Computed values

La₂O₂Te (I4/mmm) was studied in GGA-PBEsol, where its length of lattice vector a equals 4.081 Å, its lattice constant c equals 12.96 Å, its theoretical density equals 6.731 g/cm^3, its mean NN distance equals 2.598 Å and its mean interatomic distance between oxygen and its 4 nearest neighbouring atoms equals 2.363 Å. In the lab, it shows a = 4.119, c = 13.085 Å (powder X-ray diffraction). Within GGA-PBE, an oxygen-on-phosphorus substitution in Ca₂P (R3̄m) (under -1% of biaxial strain in the (0001) plane, 14.3% O) is found to have a length of lattice vector a of 4.122 Å, a lattice constant c of 19.91 Å, an average bond length at the dopant site (6 nearest neighbors) of 2.561 Å and a ΔV_atom/V_atom of -3.231 %. Within PBE+D3(BJ), an arsenic-on-selenium substitution (site 3 of 3) in W₂Se₃Te (P3m1) (8.33% As) is found to have a length of lattice vector a of 3.341 Å, a lattice constant c of 12.86 Å, an average bond length at the dopant site (3 nearest neighbors) of 2.542 Å and a ΔV_atom/V_atom of -0.808 %. Within GGA-PBEsol, HfTiO₄ (Pmn2₁) is found to have a length of lattice vector a of 3.900 Å, a b lattice parameter of 6.235 Å, a lattice constant c of 9.244 Å, a theoretical density of 4.290 g/cm^3, a mean NN distance of 1.887 Å and a shortest nearest-neighbor distance of 1.791 Å. As measured, HfTiO4 (Pbcn) has a density of 7.21 g/cm³. Within GGA-PBEsol, a sheet of Cu2SO is found to have a length of lattice vector a of 4.148 Å, a mean NN distance of 2.119 Å, an out-of-plane distance between the outermost atoms of 0.866 Å, a mean interatomic distance between oxygen and its 4 nearest neighbouring atoms of 2.119 Å and a mean interatomic distance between sulfur and its 4 nearest neighbouring atoms of 2.119 Å. An iodine-on-tellurium substitution in WVSe₂Te₂ (P6̄m2) (1 in 8) was studied in rVV10, where its length of lattice vector a equals 3.479 Å, its lattice constant c equals 13.63 Å, its average bond length at the dopant site (3 nearest neighbors) equals 2.730 Å and its ΔV_atom/V_atom equals 0.039 %. Within r²SCAN, CsTe₂O₆ (R3̄m) is found to have a length of lattice vector a of 7.317 Å and a lattice constant c of 18.37 Å. Experimentally, it has a = 7.292, c = 18.332 Å. Within r²SCAN, a tungsten-on-niobium substitution (site 2 of 3) in TaNb₃V₂N₆ (P3m1) (16.7% W) is found to have a length of lattice vector a of 2.885 Å, a lattice constant c of 16.79 Å, an average bond length at the dopant site (6 nearest neighbors) of 2.168 Å and a ΔV_atom/V_atom of -0.520 %. Within GGA-PBEsol, S substituting for P (site 2 of 3) in InGa5P3As3 (Cm) (11.1% S) is found to have a length of lattice vector a of 13.21 Å, a b lattice parameter of 3.988 Å, a lattice constant c of 11.26 Å, an average bond length at the dopant site (4 nearest neighbors) of 2.482 Å and a ΔV_atom/V_atom of 0.680 %. Within GGA-PBE, rocksalt HfC is found to have a length of lattice vector a of 4.647 Å. As measured, it has a = 4.641 Å. Within GGA-PBEsol, a zirconium-on-niobium substitution in A15 Nb₃Al (1 in 24) is found to have a length of lattice vector a of 5.155 Å, an average bond length at the dopant site (14 nearest neighbors) of 3.029 Å and a ΔV_atom/V_atom of 0.891 %. Within GGA-PBE, Ga₃AlO₆ (Cm) is found to have a length of lattice vector a of 12.30 Å, a b lattice parameter of 3.037 Å and a lattice constant c of 5.835 Å. Within GGA-PBE, a (111) film of Cu (about 10 Å thick) is found to have a length of lattice vector a of 2.559 Å, a mean NN distance of 2.559 Å and an out-of-plane distance between the outermost atoms of 8.390 Å. Within LDA, CdSiP₂ (P3m1) is found to have a length of lattice vector a of 3.834 Å and a lattice constant c of 6.522 Å. Fe substituting for Ni in NiO (R-3m) (1 in 14) was studied in GGA-PBEsol, where its length of lattice vector a equals 2.924 Å, its lattice constant c equals 7.140 Å, its average bond length at the dopant site (6 nearest neighbors) equals 2.077 Å and its ΔV_atom/V_atom equals 0.742 %. Within GGA-PBE, Ti substituting for V in ScVSi2S2 (P4mm) (1 in 4) is found to have a length of lattice vector a of 3.461 Å, a lattice constant c of 7.824 Å, an average bond length at the dopant site (9 nearest neighbors) of 2.638 Å and a ΔV_atom/V_atom of 0.969 %. A bismuth-on-germanium substitution (4-fold site) in Ge₂Si₇C₃ (Cm) (1 in 6) was studied in r²SCAN, where its length of lattice vector a equals 13.00 Å, its b lattice parameter equals 3.524 Å, its lattice constant c equals 8.601 Å, its average bond length at the dopant site (4 nearest neighbors) equals 2.568 Å and its ΔV_atom/V_atom equals 2.270 %. Within GGA-PBEsol, an ultrathin sheet of Ga₄Te₂SeS is found to have a length of lattice vector a of 3.873 Å, a b lattice parameter of 6.667 Å, a mean NN distance of 2.468 Å, an out-of-plane distance between the outermost atoms of 5.112 Å and a mean interatomic distance between gallium and its 4 nearest neighbouring atoms of 2.514 Å. A germanium-on-gallium substitution (site 3 of 4) in InGa₄AlSb₆ (P3m1) (1 in 12) was studied in GGA-PBEsol, where its length of lattice vector a equals 4.407 Å, its lattice constant c equals 21.35 Å, its average bond length at the dopant site (4 nearest neighbors) equals 2.710 Å and its ΔV_atom/V_atom equals 0.573 %. A lithium-on-silver substitution (site 2 of 3) in AuAg₅ (P3̄m1) (1 in 20) was studied in GGA-PBEsol, where its length of lattice vector a equals 2.871 Å, its lattice constant c equals 13.98 Å, its average bond length at the dopant site (12 nearest neighbors) equals 2.855 Å and its ΔV_atom/V_atom equals -0.467 %. Within PBE+D3(BJ), ε-GaSe is found to have a length of lattice vector a of 3.774 Å, a lattice constant c of 15.84 Å, a theoretical density of 5.056 g/cm^3, a mean NN distance of 2.460 Å and a mean spacing of neighbouring layers of 7.919 Å. As measured, it has a = 3.755 Å. As measured, GaSe (hexagonal, layered) has a density of 5.03 g/cm³. InN was studied in LDA, where its length of lattice vector a equals 3.508 Å and its lattice constant c equals 5.670 Å. Measurements on InN (P63mc) find a = 3.533, c = 5.693 Å (hexagonal). Within GGA-PBE, MgIn3 (I4/mmm) is found to have a length of lattice vector a of 4.606 Å, a lattice constant c of 9.599 Å, a theoretical density of 6.013 g/cm^3, a mean NN distance of 3.257 Å and a shortest nearest-neighbor distance of 3.257 Å. Within GGA-PBEsol, Ga₂Al₂PSb₃ (Pm) is found to have a length of lattice vector a of 6.932 Å, a b lattice parameter of 4.211 Å, a lattice constant c of 7.297 Å and a β (conventional cell) of 90.07 deg. A tellurium-on-sulfur substitution (site 3 of 4) in 8H-ZnS (P6₃mc) (1 in 24) was studied in GGA-PBE, where its length of lattice vector a equals 3.870 Å, its lattice constant c equals 25.31 Å, its average bond length at the dopant site (4 nearest neighbors) equals 2.589 Å and its ΔV_atom/V_atom equals 1.734 %. Within GGA-PBEsol, a tellurium-on-iodine substitution in KNaI₂ (R3̄m) (1 in 14) is found to have a length of lattice vector a of 4.767 Å, a lattice constant c of 22.99 Å, an average bond length at the dopant site (6 nearest neighbors) of 3.384 Å and a ΔV_atom/V_atom of 0.128 %. Within GGA-PBEsol, Au substituting for Pt (next to 2 Pd, 2 Pt and 6 Si) in Pt2PdNiSi4 (Pm) (25% Au) is found to have a length of lattice vector a of 5.455 Å, a b lattice parameter of 3.533 Å, a lattice constant c of 5.921 Å, an average bond length at the dopant site (10 nearest neighbors) of 2.705 Å and a ΔV_atom/V_atom of 1.413 %. Within GGA-PBE, a vanadium-on-tantalum substitution in Ta₂NbAl₉ (Fmmm) (1 in 6) is found to have a length of lattice vector a of 5.440 Å, a b lattice parameter of 8.566 Å, a lattice constant c of 16.32 Å, an average bond length at the dopant site (12 nearest neighbors) of 2.800 Å and a ΔV_atom/V_atom of -0.751 %. Within rev-vdW-DF2, W₄SSe₇ (P3m1) is found to have a length of lattice vector a of 3.285 Å and a lattice constant c of 26.02 Å. quartz (SiO₂) (P3₂21) was studied in LDA, where its length of lattice vector a equals 4.877 Å and its lattice constant c equals 5.381 Å. Experiment gives SiO2 (P3221) a = 4.913, c = 5.405 Å (low quartz (α quartz)). A copper-on-cadmium substitution (next to 4 S) in HgCd₂S₂Se (P3m1) (1 in 8) was studied in GGA-PBE, where its length of lattice vector a equals 4.219 Å, its lattice constant c equals 10.39 Å, its average bond length at the dopant site (4 nearest neighbors) equals 2.360 Å and its ΔV_atom/V_atom equals -3.395 %. A cadmium-on-gallium substitution (site 3 of 5) in InGa₅P₆ (P3m1) (1 in 15) was studied in r²SCAN, where its length of lattice vector a equals 3.899 Å, its lattice constant c equals 19.46 Å, its average bond length at the dopant site (4 nearest neighbors) equals 2.519 Å and its ΔV_atom/V_atom equals 1.067 %.